[PBEsol] B2 NiMn [Pm-3m]: formation energy per atom = 0.05 eV/atom
[LDA] intermetallic Hf4Cr2ZnCd [Pmmm], superlattice with a 1 + 1 repeat (remark: doubtful: it includes the strain energy of another functional's geometry): formation energy per atom = 0.00 eV/atom
[revTPSS] TaVPd [P4mm], 1 + 1 superlattice: formation energy per atom = -0.20 eV/atom
[LDA] Li2Lu2Pd2SiGe [R3m], 1 + 1 superlattice (remark: doubtful: it includes the strain energy of another functional's geometry): formation energy per atom = -0.76 eV/atom
[PBEsol] MnCo3 [P4/mmm]: formation energy per atom = 0.10 eV/atom
[r2SCAN] Pt2SnGeO2 [Pc], 2 + 2 superlattice: formation energy per atom = -0.82 eV/atom
[HSE06+D3(BJ)] AuSF [C2/m]: formation energy per atom = -0.30 eV/atom
[SevenNet-0+D3(BJ) (machine-learned potential)] silver dicyanamide [Cmcm]: formation energy per atom = 0.32 eV/atom
[WC] Rb6TeSe5 [P31m] (remark: doubtful: it includes the strain energy of another functional's geometry): formation energy per atom = -1.01 eV/atom
[HSE06] intermetallic BaAuGa [Pnma]: formation energy per atom = -0.58 eV/atom
[PBEsol] Cu2AuGaSe2S2 [Fmm2], superlattice with a 1 + 1 repeat: formation energy per atom = -0.27 eV/atom
[HSE06] lutetium monogermanide [Cmcm]: formation energy per atom = -0.88 eV/atom
[SevenNet-0 (machine-learned potential)] intermetallic TiCdMg2 [P4/mmm]: formation energy per atom = 0.08 eV/atom
[OFR2] intermetallic Pt2Pd2Fe3Co3 [Pmm2], superlattice with a 1 + 1 repeat (remark: doubtful: it includes the strain energy of another functional's geometry): formation energy per atom = -0.03 eV/atom
[PET-OMat-S (machine-learned potential)] ordered Hf0.5Ti0.5Cr2 [F-43m], superlattice with a 1 + 1 repeat: formation energy per atom = -0.10 eV/atom
[RPA@r2SCAN] hafnium zirconium nitride Hf2ZrN [Cmmm]: formation energy per atom = -0.96 eV/atom
[PBEsol] intermetallic TiRhCu2Ni2 [Imm2], superlattice with a 1 + 1 repeat: formation energy per atom = -0.23 eV/atom
[rVV10] AlB2-type niobium diboride (remark: doubtful: it includes the strain energy of another functional's geometry): formation energy per atom = -0.65 eV/atom [observed: formation enthalpy = -251.2 kJ/mol (298 K)]
[r2SCAN] hafnium titanium tungsten nitride HfTiW4N2 [P4mm], superlattice with a 1 + 1 repeat: formation energy per atom = -0.84 eV/atom
[r2SCAN] manganese iron cobalt germanide MnFeCo2Ge2 [P21/c], superlattice with a 2 + 2 repeat: formation energy per atom = -0.13 eV/atom
[LDA] ScAgCuGa [F-43m]: formation energy per atom = -0.37 eV/atom
[LDA] intermetallic PdGa [Pm-3m]: formation energy per atom = -0.60 eV/atom [observed: PdGa (P213): formation enthalpy = -143.2 kJ/mol (powder, direct synthesis calorimetry)]
[rVV10] isoferroplatinum (FePt3) (remark: not the ground state): formation energy per atom = -0.16 eV/atom [observed: formation enthalpy = -82.78 kJ/mol (high-temperature direct synthesis calorimetry)]
[SevenNet-0 (machine-learned potential)] intermetallic Ba2Ir3Pt [R-3m]: formation energy per atom = -0.26 eV/atom